First-principles data

Tb2TeSe2 (Immm) / hybrid DFT (HSE06) (remark: 4f levels left out) / computed band gap: 2.05 eV
rhombohedral manganese bismuth telluride (#166) / r²SCAN+rVV10 / computed band gap: 0.91 eV [experiment: band gap 0.17 eV (single crystal, 30 K, infrared interband onset)]
monoclinic MgZn₂Te₃ (#9) / hybrid DFT (HSE06) / computed band gap: 2.51 eV
triclinic La₁₂Mn₃Al₄Se₂₈ (#1) / hybrid DFT (HSE06) / computed band gap: 0.70 eV
orthorhombic zirconium(IV) nitride / G0W0 with spin-orbit coupling / computed band gap: 1.94 eV [experiment: band gap 1.8 eV (optical absorption)]
rhombohedral Y₃ScO₆ (#148) / hybrid DFT (HSE06) / computed band gap: 6.23 eV
hexagonal HoBr₂F (#194) / HSE06+D3 (remark: 4f levels left out) / computed band gap: 4.95 eV
monoclinic Ni₃₂Si₃₂F (#8), no spin / DFT (r2SCAN) / computed band gap: 0.00 eV
AsN9 (P21/c) / r²SCAN+rVV10 / computed band gap: 3.49 eV
CaTcO3 (Pnma) / DFT-PBEsol / computed band gap: 0.50 eV
orthorhombic LiGe₃P₃ (#26) / G0W0 with spin-orbit coupling / computed band gap: 1.67 eV
tetragonal gallium orthophosphate (#82), no spin / DFT (r2SCAN) / computed band gap: 5.57 eV [experiment: GaPO4 (P3121): band gap 7.1 eV]
orthorhombic rubidium tetrathiomolybdate (#62) / r²SCANh / computed band gap: 2.38 eV
orthorhombic Sr₃In₈Sn₃ (#71) / r²SCAN+rVV10 / computed band gap: 0.00 eV
orthorhombic terbium metaborate (#60) / DFT (r2SCAN) (remark: 4f levels left out) / computed band gap: 5.97 eV
rhombohedral Ag₂Zn(CO₃)₂ (#148) / hybrid DFT (HSE06) / computed band gap: 3.13 eV
monoclinic SbO(PO₄) (#15) / DD-r²SCANH with spin-orbit coupling / computed band gap: 6.93 eV
cubic Cd₃ZnSe₄ (#215) / hybrid DFT (HSE06) / computed band gap: 1.63 eV
LiV8O14 (Pm) / DFT (r2SCAN) / computed band gap: 0.00 eV
rhombohedral tellurium disulfide (#166) / HSE06+D3 / computed band gap: 0.73 eV
trigonal KPd₂Se₃ (#164) / hybrid DFT (HSE06) / computed band gap: 1.16 eV
monoclinic Sr₃CaTi₄O₁₂ (#6) / DD-r²SCANH with spin-orbit coupling / computed band gap: 4.09 eV
Ta2Te (P21/m) / DFT (r2SCAN) / computed band gap: 0.00 eV
double perovskite Ba2MgWO6 (Fm-3m) / r²SCANh / computed band gap: 4.18 eV
hexagonal Nb₃Se₃S (#176) / r²SCAN+rVV10 / computed band gap: 0.00 eV
CsCu2Se3 (C2/m) / r²SCAN+rVV10 / computed band gap: 0.00 eV
tetragonal Hg₄CdS₅ (#119) / r²SCAN+rVV10 (remark: without spin-orbit coupling) / computed band gap: 0.08 eV
tetragonal YPtIn₅ (#123) / DFT (r2SCAN) / computed band gap: 0.00 eV
LuY7Ta24N48 (Cm) / r²SCANh / computed band gap: 1.39 eV
monoclinic NiSn₇Ge₁₆O₄₈ (#5) / HSEsol / computed band gap: 2.73 eV
orthorhombic GaAl₂N₃ (#36) / hybrid DFT (HSE06) / computed band gap: 4.78 eV [experiment: GaAl2N3 (alloy, P63mc): band gap 4.87 eV (film, optical transmittance and reflectance)]
monoclinic K₂Y₄Cu₄Se₉ (#12) / an optimally tuned hybrid with spin-orbit coupling / computed band gap: 2.11 eV